Simulation summary

Ag₂ZnGeSe₂Te₂ [No. 5] by PET-OMat-S (machine-learned potential) -> cell volume per atom 28.5 Å3/atom
Cu2HPSe4 [P1] by DFT (r2SCAN) -> cell volume per atom 19.8 Å3/atom
PtCoO₂ [No. 166], [11̄00] axis strained uniaxially by -3% by DFT (r2SCAN) -> cell volume per atom 10.1 Å3/atom
Rb4TeSSe4 [Cm], +1.6% biaxial strain in the (100) plane by SCAN+rVV10 -> cell volume per atom 34.3 Å3/atom
In5Ga3Te8 [Pm], +1.5% biaxial strain in the (001) plane by DFT-PBEsol -> cell volume per atom 28.4 Å3/atom
Ba₆SnSiO₂ [No. 123] by DFT-PBEsol -> cell volume per atom 30.4 Å3/atom
W₃S₂Se₄ [No. 156], [112̄0] axis strained uniaxially by +1.5% by r2SCAN+rVV10 -> cell volume per atom 20.6 Å3/atom
Cr₂TaMoC₄ [No. 25], Pmm2 ordering, 44% unlike pairs by DFT-PBEsol -> cell volume per atom 9.5 Å3/atom
LuAgMo2O8 [P-3m1] by DFT (r2SCAN) -> cell volume per atom 16.4 Å3/atom
Zr₃W₂ [No. 139], [001] axis strained uniaxially by -0.8% by OFR2 -> cell volume per atom 19.3 Å3/atom
cadmium aluminate [No. 74], +3% (001) biaxial strain by DFT (r2SCAN) -> cell volume per atom 10.9 Å3/atom
URh₂Si₂ [No. 129] by PET-OMat-S (machine-learned potential) -> cell volume per atom 16.5 Å3/atom [experimental value: URh2Si2 (I4/mmm): volume 16.08 Å³/atom (diffraction)]